Calculated properties

LiNbO3-type MgTiO₃; SevenNet-l3i5 (machine-learned potential); bulk elastic modulus: 154 GPa [experiment: MgTiO3 (R-3): bulk modulus 161 GPa (single crystal, high-pressure single-crystal X-ray diffraction)]
WNi (space group Pmma); DFT-PBEsol; lowest zone-centre optic mode frequency (negative when imaginary): 54.38 cm⁻¹